{"compound": "fcc Pd", "method": "GGA-PBEsol", "volume [Å³ per atom]": 15, "measured": "volume = 14.71 Å³/atom (diffraction)"}
{"compound": "AuZn3", "space_group": "Pm-3m, No. 221", "system": "at the lattice parameters of AuNi3", "method": "AM05+SOC", "density of states within about 0.2 eV of the Fermi level [states/eV per atom]": 0.186, "mean Fermi velocity [10⁵ m/s]": 14.25}
{"compound": "Sr2CdO3", "space_group": "P-3m1, No. 164", "system": "at the lattice parameters of Ca2CdO3", "method": "HSE", "calculated smallest direct gap [eV]": 4.580}
{"compound": "RbScO2", "space_group": "P6_3/mmc, No. 194", "system": "under 3 GPa", "method": "TPSSh", "calculated smallest direct gap [eV]": 5.026}